Li8ZrSnO8 (Amm2) was studied in RS-DDH, where its calculated band gap equals 6.22 eV.
Within r2SCAN, CoFe6Ge (P4/mmm, tetragonal) is found to have a calculated band gap of 0.00 eV.
Ge3MoS4Se4 (P3m1, trigonal) was studied in PET-OMat-S (machine-learned potential) (remark: doubtful: it includes the strain energy of another functional's geometry), where its formation energy equals -0.20 eV per atom.
Cu2Rh3 (R-3m, rhombohedral) was studied in HSE06, where its bulk modulus equals 210 GPa.
Within r2SCAN, Mn5Pt (Cmmm) (+3.38% shear strain between [001] and [100]) is found to have a magnetic moment of 0.00 μB per atom.
Within SevenNet-l3i5 (machine-learned potential), Ca3Ga3O14SbSi2 (P321, trigonal) (+1.5% biaxial strain parallel to (0001)) is found to have a volume of 13.1 Å³ per atom.
tantalum dioxide (I41/amd, tetragonal) was studied in SevenNet-0 (machine-learned potential), where its energy relative to the rutile structure equals 4.70 meV/atom.
Ga2InP2Sb (Imm2, orthorhombic) (+0.5% biaxial strain parallel to (010)) was studied in PBEsol, where its density of states within about 0.2 eV of the Fermi level equals 0.018 states/eV per atom, its energy relative to the unstrained cell equals 0.442 meV/atom and its mean in-plane stress, positive in tension equals 0.662 GPa.
ReS7TeW3 (P3m1, trigonal) was studied in SCAN+rVV10, where its volume equals 18.9 Å³ per atom.
Within HSE06+D3(BJ), Hf3PtS7Se (P3m1, trigonal) is found to have a calculated band gap of 1.01 eV.
Within r2SCAN, B2Co3Zn2 (Cmmm, orthorhombic) (ferromagnetic (100) sheets with alternating magnetization) is found to have a density of states within about 0.4 eV of the Fermi level of 0.399 states/eV per atom and a largest spin moment on one atom of 1.602 μB.
stannite Cu2MgS4Sn was studied in HSE06, where its calculated smallest direct gap equals 1.525 eV. When it is measured, the band gap is 1.6 eV.
indium monoselenide (I4/mmm, tetragonal) (+0.5% biaxial strain parallel to (001)) was studied in r2SCAN, where its volume equals 25.2 Å³ per atom.
BaF6Os (R-3m, rhombohedral) was studied in SevenNet-0 (machine-learned potential), where its shear modulus (Hill average) equals 9.02 GPa, its Young's modulus (Hill average) equals 25.47 GPa, its elastic constant C11 equals 60.62 GPa, its elastic constant C12 equals 52.89 GPa, its elastic constant C13 equals 31.40 GPa and its elastic constant C33 equals 80.39 GPa.
Within rVV10, C16H2Br2F10N4 (P-1, triclinic) (at 4 GPa) is found to have a calculated smallest direct gap of 1.638 eV.
AlN (Fm-3m) (-0.75% uniaxial strain along [001]) was studied in HSE06, where its volume equals 8.2 Å³ per atom. As measured, unstrained AlN (P63mc) has a volume of 10.43 Å³/atom (diffraction).
Within LDA+U, chromium selenide bromide (C2/m, monoclinic) (parallel spin alignment) is found to have a volume of 22.3 Å³ per atom.
Within HSE06, FeIn2Rh4Zn (P4/mmm, tetragonal) (remark: doubtful: it includes the strain energy of another functional's geometry) is found to have a formation energy of -0.63 eV per atom.
GeI6Mn2 (C2/m, monoclinic) was studied in MVS, where its magnetic moment equals 1.11 μB per atom.
Cu7Ni5 (P3m1, trigonal) (-2.4% biaxial strain parallel to (0001)) was studied in MEAM (force field), where its volume equals 11.0 Å³ per atom.
Mo2WNi3AlGe2 (Pm) was studied in r2SCAN, where its volume equals 13.4 Å³ per atom.
Within HSE06, F6NiSn2 (P-3, trigonal) (ferromagnetic (10-10) sheets with alternating magnetization) is found to have a largest spin moment on one atom of 1.793 μB.
Co3Ir3W2 (P-6m2, hexagonal) was studied in PET-OMat-S (machine-learned potential), where its elastic constant C44 equals 139.3 GPa, its Poisson's ratio (Hill average) equals 0.270, its longitudinal speed of sound in a polycrystal equals 5.436 km/s, its transverse speed of sound in a polycrystal equals 3.050 km/s and its elastic Debye temperature equals 425.5 K.
Within PET-OMat-S (machine-learned potential), CrTa7 (C2/m, monoclinic) is found to have a bulk modulus of 191 GPa.